Simulation summary

Formula & Symmetry & System & Functional & Result & expt. \\
\hline
davemaoite (CaSiO3) & Pm-3m & - & PBE & D_calc 4.11 g/cc; decomposition energy ΔEd (compound minus competing phases) 246 meV atom⁻¹; energy of cohesion 5.94 eV per atom & density = 4.258 g/cm³ (cubic perovskite, high-pressure phase, zero-pressure value from Birch-Murnaghan fit, diamond-anvil X-ray diffraction) \\
rhombohedral LiMgF3 & R3c & - & HSE06 & formation energy from the elements -3.43 eV per atom & - \\
monoclinic Na2NiRhO6 & C2/c & - & r2SCAN+U & formation energy from the elements -1.05 eV per atom & - \\
rhombohedral Mn2FeNbO6 & R3 & element: Li & r2SCAN+U & maximum lattice strain upon complete lithium intercalation 8.7 %; average Li insertion potential 1.74 V; theoretical specific capacity for lithium insertion 74 mAh/g & - \\
tetragonal LaPaO4 & I4_1/amd & - & r2SCAN+rVV10 & shear modulus G 66 GPa; elastic modulus (E) 177 GPa & - \\
rhombohedral ZnCr2TcO6 & R3 & - & r2SCAN+U & formation energy from the elements -2.02 eV per atom & - \\
rhombohedral MnMoCl6 & R-3 & - & r2SCAN+U & theoretical Eg 0.74 eV & - \\
monoclinic ordered FeSe1.5S0.5 & P2_1 & - & r2SCAN & shear modulus G 114 GPa; elastic modulus (E) 264 GPa & - \\
cubic Ag3Sb & Pm-3m & - & r2SCAN & formation energy from the elements 0.05 eV per atom & Ag3Sb (phase not stated): formation enthalpy = -23 kJ/mol (298 K) \\
cubic Rb2NaCoCl6 & Fm-3m & - & PBE & theoretical Eg^dir 0.90 eV & - \\
LiLaSb & F-43m & - & r2SCAN & formation energy from the elements -0.87 eV per atom & - \\
tetragonal BaCdSi & I4_1md & - & r2SCAN & atomic volume 29.7 Å3/atom & - \\
rhombohedral Ti5Al2C3 & R-3m & - & r2SCAN & shear modulus G 132 GPa; elastic modulus (E) 310 GPa & - \\
rhombohedral TaSeS & R3m & - & r2SCAN+rVV10 & D_calc 7.74 g/cc; decomposition energy ΔEd (compound minus competing phases) 1 meV atom⁻¹; total DOS at the Fermi energy 0.52 per eV per atom & - \\
orthorhombic FrAlHBr3 & P2_12_12_1 & - & HSE06+D3 & magnetic moment 0.00 μB/atom & - \\
tetragonal CoAlSe2 & I-42d & - & r2SCAN & maximum local moment m_max 1.81 μB; μ_0M_s 0.00 T & - \\
triclinic ordered Se3Br1.5Cl0.5 & P1 & - & r2SCAN+D4 & atomic volume 29.3 Å3/atom & - \\
monoclinic Ni3O4 & C2/m & - & r2SCAN & maximum local moment m_max 1.43 μB; μ_0M_s 0.00 T; spin polarization ratio at the Fermi energy (absolute value) 0.0 %; energy of the lowest non-ferromagnetic order relative to the ferromagnetic state -53.8 meV per magnetic atom & - \\
LiMnVF6 & P42nm & - & r2SCAN+rVV10 & D_calc 3.67 g/cc; decomposition energy ΔEd (compound minus competing phases) -3 meV atom⁻¹; energy of cohesion 4.87 eV per atom & LiMnVF6 (trigonal, LiMnGaF6 type, P321): density = 3.705 g/cm³ (X-ray density) \\
V3O5(OH) & Cm & - & r2SCAN & atomic volume 8.9 Å3/atom & - \\
Mn4NiZnB4 & Pmm2 & - & r2SCAN & bulk modulus K 181 GPa & - \\
FeCrS2 & P-3m1 & - & r2SCAN & formation energy from the elements -0.71 eV per atom & - \\
CrB-type NbB & Cmcm & - & PBE & atomic volume 11.5 Å3/atom & volume = 11.39 Å³/atom (diffraction) \\
rhombohedral SrHgTe2 & R3m & - & r2SCAN+rVV10 & formation energy from the elements -0.94 eV per atom & - \\
elpasolite Cs2NaYBr6 & - & - & GW (G0W0 from r2SCAN) & theoretical Eg 7.19 eV & - \\
YTiB4 & P6/mmm & compare: mixture & RPBE & RPBE equilibrium volume 10.36 Å3/atom; ΔEf (RPBE) -0.773 eV per atom & - \\
rhombohedral Y7ScO12 & R-3 & - & r2SCAN & magnetic moment 0.00 μB/atom & - \\
tetragonal Na6Li4Cr5F24 & I4_1/a & - & a learned potential, on a structure that the potential relaxed and DFT didn't & V_MLIP (MLIP-relaxed geometry, not DFT-relaxed) 11.14 Å3/atom; formation energy from a machine-learning potential on its own relaxed structure without DFT relaxation -3.029 eV per atom; ΔE_MLIP vs. competing phases (MLIP-relaxed, not DFT-relaxed) 28 meV atom⁻¹ & - \\
CuPt-ordered Ga2AsP & R3m & - & HSE06 & theoretical Eg^dir 1.92 eV & GaP0.5As0.5 (alloy, F-43m): smallest direct gap = 2.04 eV (polycrystal, 1e+17 carriers per cm³, 300 K, electroreflectance) \\
cubic NaNbO3 & Fd-3m & - & r2SCAN & D_calc 3.86 g/cc; energy of cohesion 5.83 eV per atom & NaNbO3 (orthorhombic, Pbcm): density = 4.55 g/cm³ \\
triclinic Na6Si2O7 & P1 & - & r2SCAN & D_calc 2.48 g/cc; decomposition energy ΔEd (compound minus competing phases) 28 meV atom⁻¹; energy of cohesion 4.74 eV per atom & - \\
tetragonal LiVH2 & P4/mmm & - & r2SCAN & formation energy from the elements -0.09 eV per atom & - \\